Computed values

Compound; Case; Functional; V/N [Å³ per atom]; experimental value
rock-salt sodium bromide; -1% [110] uniaxial strain; PET-OMAD-S+D3(BJ) (machine-learned potential); 24; unstrained NaBr (Fm-3m): volume 26.64 Å³/atom (diffraction)